DFT results

- PbHgSeTe (space group P4/mmm): DFT-PBEsol average DOS within approximately ±0.2 eV of the Fermi level 0.284 states/eV per atom, average Fermi velocity 6.496 10⁵ m/s
- diamond cubic elemental tin: PET-MAD-S 1.6 (machine-learned potential) atomic volume 35.6 Å³ per atom [observed: volume 34.19 Å³/atom (diffraction)]
- orthorhombic beryllium cadmium mercury telluride BeCd2HgTe4 (space group Pmm2, No. 25): DFT-PBEsol wavenumber of the lowest-lying optical phonon at the Brillouin zone centre (negative if imaginary) 24.11 1/cm
- CaPbF4 (space group R-3m), +1% biaxial strain in the (0001) plane: HSE06@PBE computed minimum direct band gap 6.235 eV
- rutile titanium(IV) oxide (space group P4_2/mnm, No. 136), (001) in-plane biaxial strain of -0.75%: GW (G₀W₀@PBE) computed E_g 3.15 eV [observed: unstrained TiO2 (rutile, P42/mnm): band gap 3.02 eV (direct)]
- monoclinic tantalum niobium carbide Ta8Nb2C5 (space group C2/m, No. 12): r2SCAN+rVV10 atomic volume 13.8 Å³ per atom
- tetragonal Hg3ZnS2Se2 (space group I4/mmm, No. 139), at the lattice parameters of Cd3ZnS2Se2: DFT-PBE average nearest-neighbor distance ⟨d_NN⟩ 2.647 Å, mean distance between the mercury site and the 6 closest atoms 2.819 Å
- tetragonal Ti-Nb-Ru compound TiNb4Ru5 (space group P4/mmm, No. 123): WC average DOS within approximately ±0.2 eV of the Fermi level 1.049 states/eV per atom